Task: estimate the SOGGA result for Ge3Si11 (I-4m2) (on the lattice of Sn3Si11).
Answer: computed Eg (direct) 0.532 eV

Task: estimate the DD-r²SCANH result for HgSnF6 (R-3).
Answer: computed Eg (direct) 7.306 eV

Task: estimate the M06-2X result for ZnHgS2 (Pmn21, no. 31) ((001) biaxial strain, ε∥ = +1.5%, ε⊥ = 0).
Answer: computed Eg (direct) 3.837 eV

Task: estimate the DFT-PBEsol result for rutile germanium dioxide (P42/mnm, no. 136) (biaxial ε∥ = +1%, (110) plane).
Answer: computed Eg (direct) 1.325 eV
When unstrained GeO2 (rutile, P42/mnm) is measured, the band gap is 4.6 eV.

Task: estimate the hybrid DFT (HSE06) result for Ba2Ga2O5 (C2/m, no. 12) (constrained to the Ba2In2O5 lattice).
Answer: computed Eg (direct) 3.131 eV

Q: What does HSE12s give for Li3ClI2 (Imm2, no. 44) (biaxial ε∥ = +0.75%, (001) plane)?
A: The computed Eg (direct) is 5.295 eV.

Q: What does DFT-PBEsol give for Sn2GeSi5 (P-42m) (+1.5% uniaxial strain along [110]) (remark: doubtful: the gap is so narrow that the bands may be crossed or inverted)?
A: The computed Eg (direct) is 0.139 eV.

Task: estimate the DD-RSH-CAM result for chalcopyrite cadmium germanium phosphide (uniaxial [001] strain of -1.5%, laterally clamped).
Answer: computed Eg (direct) 1.739 eV
Experiment gives unstrained CdGeP2 (I-42d) a band gap of 1.72 eV.

Task: estimate the DFT (LDA) result for BeCdZn2Te4 (R3m).
Answer: computed Eg (direct) 0.869 eV

Q: What does hybrid DFT (HSE06) give for KTlI2 (R3m, no. 160)?
A: The computed Eg (direct) is 3.632 eV.

Q: What does DFT (LDA) give for Ca4Zn2SbAsBi2 (Cm) (remark: doubtful: the gap is so narrow that the bands may be crossed or inverted)?
A: The computed Eg (direct) is 0.221 eV.

Task: estimate the GLLB-SC result for GaAl2As3 (I-4m2, no. 119) (uniaxial strain ∥ [001]: -1%).
Answer: computed Eg (direct) 2.131 eV

Task: estimate the DD-r²SCANH result for perovskite bismuth indate (Pna21, no. 33) (biaxial ε∥ = +2.4%, (001) plane).
Answer: computed Eg (direct) 4.654 eV

Q: What does HSE03 give for GeSi3 (P-4m2) (at 1.5 GPa)?
A: The computed Eg (direct) is 1.054 eV.

Task: estimate the HISS+SOC result for Ba2LuPO6 (Fm-3m, no. 225) (biaxial ε∥ = -0.8%, (001) plane).
Answer: computed Eg (direct) 7.099 eV, strain energy 1.754 meV atom⁻¹ and ⟨σ∥⟩ (tension positive) -2.873 GPa

Task: estimate the B3PW91 result for SrPdO3 (C2/m).
Answer: computed Eg (direct) 3.646 eV